Formula; Symmetry; System; Functional; Result; experiment
scheelite-type zirconium silicate; -; Co_Si, 1 out of 4; HSE06; "calculated largest E_g near the Fermi energy 2.115 eV; calculated energy separation between the highest filled and lowest empty states 1.868 eV; net spin magnetisation per cell 5 μB; maximum site-projected spin moment 3.262 μB"; undoped ZrSiO4 (I41/amd): band gap 7.1 eV (estimate from synchrotron-excited luminescence spectra)
MnCu₃Al₄; No. 123; -; PBEsol; lowest optical-branch frequency at the BZ center (negative for an imaginary mode) 98.57 cm-1; -